* trigonal Ga4Se3S (No. 156): PBE+D3(BJ) lowest optical phonon frequency at Γ (imaginary shown as negative) 19.40 cm-1
* hexagonal Pd2Ge (No. 194), at 15 gigapascals: PBEsol V/N 13.6 A^3/atom
* w-BN (P63mc), +0.5% biaxial strain in the (10-10) plane: LDA computed bandgap energy 5.02 eV [measured: unstrained BN (phase not stated): band gap 6.4 eV (300 K, indirect)]
* monoclinic Nb3TiO8 (No. 10), uniaxial [001] strain of +1.5%: LDA DOS within ~0.4 eV of EF 0.455 states/eV per atom
* monoclinic CoPd2Fe (No. 10): PET-OMat-S (machine-learned potential) V/N 13.6 A^3/atom
* monoclinic barium bismuthate (No. 12): PBEsol E_f -1.89 eV per atom
* SnSi5C2Ge4 (Cm): PBEsol (remark: doubtful: it includes the strain energy of another functional's geometry) E_f 0.23 eV per atom
* monoclinic W4S5Se3 (No. 6), (001) biaxial strain, ε = +1%: r2SCAN+D3(BJ) conduction-band effective mass 0.45 m0
* orthorhombic aluminum antimonide (AlSb) (No. 59): PBEsol computed bandgap energy 0.00 eV [measured: AlSb (phase not stated): band gap 1.6 eV (indirect, conduction minimum at X)]
* cubic Na2TaNbO6 (No. 225), at 2.5 gigapascals: HSE06@PBE computed direct band gap 3.875 eV
* CuAu-I ordered InGaAs2 (No. 115): PBE lattice parameter a 4.210 Å, length of lattice vector c 5.998 Å, volumetric mass density 5.224 g/cc, mean nearest-neighbor separation 2.552 Å
* cubic Cs4SnS4 (No. 215): LDA arithmetic mean of the Voigt and Reuss shear moduli 9.96 GPa, Hill-averaged Young's modulus 26.41 GPa, elastic stiffness coefficient c11 42.08 GPa, elastic stiffness coefficient c12 16.72 GPa, elastic stiffness coefficient c44 8.47 GPa
* cassiterite (stannic oxide), (110) biaxial strain, ε = +1.5%: HSE06 computed direct band gap 2.119 eV [measured: unstrained SnO2 (P42/mnm): band gap 3.62 eV (300 K)]
* monoclinic Sn5Cd3O8 (No. 8), (001) biaxial strain, ε = +1.2%: rVV10 E_strain 0.613 meV atom⁻¹, mean biaxial stress (tension positive) 0.453 GPa
* Sn2ZrTiO6 (Pmm2): PBE (remark: doubtful) conduction-band effective mass 0.55 m0
* tetragonal Ru4BiP (No. 99): PET-OMat-S (machine-learned potential) elastic stiffness coefficient c44 32.05 GPa, isotropic Poisson ratio (VRH) 0.385, longitudinal sound speed in the polycrystalline material 4.236 km s⁻¹, S-wave velocity of the polycrystalline material 1.831 km s⁻¹, θD from elastic constants 242.7 K
* tetragonal Ca2AlTaO6 (No. 87), at 16 gigapascals: LDA (remark: doubtful) hole effective mass (harmonic mean over directions) 2.086 m0
* rhombohedral NaLiTaNbO6 (No. 146), (0001) biaxial strain, ε = +0.75%: r²SCAN computed bandgap energy 3.45 eV
* trigonal HfW2MoN4 (No. 164), (11-20) biaxial strain, ε = -1.2%: PBE DOS within ~0.2 eV of EF 0.350 states/eV per atom
* half-Heusler ZrCoBi: r²SCAN conduction-band effective mass 1.55 m0
* hexagonal Ge2Sb2Te5 (P-3m1), -1% uniaxial strain along [1-100]: rev-vdW-DF2 avg. transverse strain εT 0.304 %
* Ni4AuCuSn2 (R-3m), +1.5% biaxial strain in the (0001) plane: PET-OMat-S (machine-learned potential) E_strain 5.029 meV atom⁻¹, mean biaxial stress (tension positive) 3.760 GPa
* trigonal ScAlN2 (No. 156): MS2 computed bandgap energy 3.49 eV
* tetragonal cerium dioxide (CeO2) (No. 136): PBEsol energy relative to anatase -35.23 meV atom⁻¹
* triclinic Fe2Mn3V4O18 (No. 2): PBE+U E_f -2.03 eV per atom
* monoclinic Mo4S5Se3 (No. 8): HSE06@PBE computed direct band gap 1.766 eV
* tetragonal MnFeCo (No. 107): PBEsol DOS within ~0.2 eV of EF 1.130 states/eV per atom, average band velocity magnitude at EF 2.702 10⁵ m/s, largest atomic spin magnetic moment 2.385 μB
* hexagonal AgNiAl2 (No. 187): AM05 (remark: doubtful) DOS within ~0.2 eV of EF 0.350 states/eV per atom
* trigonal NaLiS2 (No. 156), under biaxial strain of +1.5% in the (0001) plane, other dimensions fixed: PET-OMat-S (machine-learned potential) E_strain 2.060 meV atom⁻¹, mean biaxial stress (tension positive) 1.060 GPa
* rhombohedral WMoS4 (No. 160), uniaxial [11-20] strain of +1%: GFN1-xTB (tight binding) (remark: doubtful: it relaxed to a cell whose proportions differ from the given one's by over 8%) V/N 17.3 A^3/atom
* cubic Li2RhGa (No. 216), (001) biaxial strain, ε = -3%: PBEsol V/N 12.7 A^3/atom [measured: unstrained Li2RhGa (F-43m): volume 13.72 Å³/atom (diffraction)]
* monoclinic Li3Cu2SbO6 (No. 12): PET-OMat-S (machine-learned potential) bulk modulus 89 GPa